Computed values

formula	symmetry	system	experiment	functional	remark	result
SrBr2	R-3m, no. 166	-	-	HSE06	-	theoretical smallest direct gap 5.475 eV
Hf2Sn3S6Se4	P3m1, no. 156	under 2 GPa	-	r²SCANh	-	theoretical smallest direct gap 2.026 eV
In3Al4As4Sb3	R3m, no. 160	-	-	HSE06	-	theoretical smallest direct gap 0.367 eV
Ga3BN3P	Cm	at 3 GPa	-	HSE06	doubtful	theoretical smallest direct gap 0.633 eV
cubic perovskite CsPbCl3	-	-	-	HSE06+D3(BJ)	-	theoretical smallest direct gap 2.804 eV
SrPbMo2O8	I-4, no. 82	under uniaxial strain of +1.6% in the [001] direction	-	LDA (VWN)	-	theoretical smallest direct gap 3.478 eV
MgSi2O5	Cmcm, no. 63	in the MgTi2O5 lattice	-	r2SCAN	-	theoretical smallest direct gap 3.700 eV
Sc2S3	Fddd	at 1 GPa	Sc2S3 (Fddd) at ambient pressure: band gap = 2.78 eV	HSE06	-	theoretical smallest direct gap 1.974 eV; hole mass (harmonic mean over directions) 0.450 m_e
ZnAlGaSe2Te2	C2	-	-	HSE03	-	theoretical smallest direct gap 2.028 eV
Pb2SeS	P4/mmm	+4.5% shear strain between [001] and [110]	unstrained PbS0.5Se0.5 (alloy, Fm-3m): band gap = 0.33 eV (300 K)	r²SCAN+rVV10	-	theoretical smallest direct gap 0.302 eV
Ga2Al2As3Sb	R3m, no. 160	in the Ga2Al2P3Sb lattice	-	MS-B86bl	-	theoretical smallest direct gap 0.460 eV
ZnGaAlSe3Te	P1, no. 1	-	-	HSE06	-	theoretical smallest direct gap 2.529 eV; hole mass (harmonic mean over directions) 0.328 m_e
Mg2Cd2Zn3S7	Cm, no. 8	-	-	evGW@r²SCAN	-	theoretical smallest direct gap 3.812 eV
CaTiSiGeO7	P1, no. 1	-	-	HSE06	-	theoretical smallest direct gap 4.972 eV
SrCaSb	I4/mmm	-	-	HSE06	-	theoretical smallest direct gap 0.781 eV
C6Cl6	P21/c	-	-	LMBJ	-	theoretical smallest direct gap 4.134 eV
SrZrO3	R3c, no. 161	-	-	HSE06	-	theoretical smallest direct gap 5.435 eV
Sc4Sb2Se9	Cm	-	-	LDA	-	theoretical smallest direct gap 0.718 eV
C8H9NSe	P-1, no. 2	-	-	r²SCAN+rVV10	-	theoretical smallest direct gap 2.345 eV
C3H12AlN	R3m, no. 160	in the C3H12GaN lattice	-	RS-DDH	-	theoretical smallest direct gap 8.752 eV
CsHgTlCl6	P312, no. 149	-	-	HSE06	-	theoretical smallest direct gap 3.423 eV
LuGaB2O6	R-3, no. 148	-1.5% biaxial strain parallel to (0001)	-	HSE06	-	theoretical smallest direct gap 7.124 eV
C10H2Br2O2S2	C2/c	-	-	DD-r²SCANH	-	theoretical smallest direct gap 2.362 eV
KNaSr2Cl6	R3	-1.6% biaxial strain in the (10-10) plane	-	LC-ωPBE	-	theoretical smallest direct gap 12.02 eV